Task: estimate the HSE06+D3 result for wurtzite BeO.
Answer: energy of formation -2.89 eV/atom
Experiment gives it a formation enthalpy of -3.166 eV/atom (298 K).

Task: estimate the PBE+U result for FeCr2O4 [Fd-3m] (remark: in the listed cell's axes, as a mean over any domains of the calculated I4_1/amd structure).
Answer: elastic constant C11 236 GPa, elastic constant C12 138 GPa, elastic constant C13 138 GPa, elastic constant C33 236 GPa, elastic constant C44 85.8 GPa and elastic constant C66 85.8 GPa
When FeCr2O4 (Fd-3m) is measured, the C11 is 322 GPa (chromite, spinel, single crystal, 298 K), the C12 is 143.7 GPa (chromite, single crystal, 298 K) and the C44 is 117 GPa (chromite, spinel, single crystal, 298 K).

Task: estimate the DFT (r2SCAN) result for layered LiCoO2 [R-3m].
Answer: volume 7.9 Å³/atom
When LiCoO2 (R-3m) is measured, the volume is 8.06 Å³/atom (diffraction).

Task: estimate the AM05 result for AgGaTe2 [I-42d].
Answer: lattice constant a 6.296 Å and lattice constant c 12.167 Å
In the lab, it shows a = 6.301, c = 11.96 Å (chalcopyrite, 298 K).

Q: What does revTPSS give for Cu3Au-type ScPt3?
A: The energy of formation is -1.04 eV/atom.
Experiment gives it a formation enthalpy of -380 kJ/mol.

Q: What does DFT-LDA give for CaGeO3 perovskite [Pnma]?
A: The calculated least direct gap is 2.77 eV.

Q: What does vdW-DF2 give for Ta4AlC3 [P63/mmc] (remark: the same as without the splitting, since it is a metal in vdW-DF2)?
A: The highest phonon at Γ with LO-TO splitting is 652 cm⁻¹.

Q: What does HSE06+D3 give for rock-salt NaBr?
A: The TO phonon at Γ is 155 cm⁻¹.
As measured, it has a zone-centre TO phonon of 134 cm⁻¹ (infrared reflectivity oscillator fit).

Task: estimate the r2SCAN+D3 result for trigonal Ba5Nb4O15 [P-3m1].
Answer: lattice constant a 5.793 Å and lattice constant c 11.768 Å
In the lab, it shows a = 5.795, c = 11.788 Å (293 K, powder X-ray diffraction).

Task: estimate the HSEsol result for hexagonal Sc5Ga3 [P63/mcm].
Answer: net moment 0.00 μB/atom

Task: estimate the optB88-vdW result for Si2ON2 [Cmc21].
Answer: bulk modulus 118 GPa

Q: What does rev-vdW-DF2 give for L12-ordered CoPt3?
A: The volume is 14.4 Å³/atom.
Measurements on it find a volume of 14.06 Å³/atom (diffraction).

Q: What does r2SCAN+D3 give for spinel ZnGa2O4?
A: The electronic permittivity is 3.83.
Experimentally, it has an electronic permittivity of 3.78 (single crystal, infrared ellipsometry).

Task: estimate the optB88-vdW result for Pb3O4 [P42/mbc].
Answer: volume 19.2 Å³/atom
Measurements on it find a volume of 18.20 Å³/atom (293 K, diffraction).

Task: estimate the rVV10 result for wakefieldite (YVO4).
Answer: energy of formation -3.23 eV/atom

Q: What does r2SCAN+D3 give for alpha-USi2?
A: The volume is 18.4 Å³/atom.
When USi2 (I41/amd) is measured, the volume is 18.14 Å³/atom (diffraction).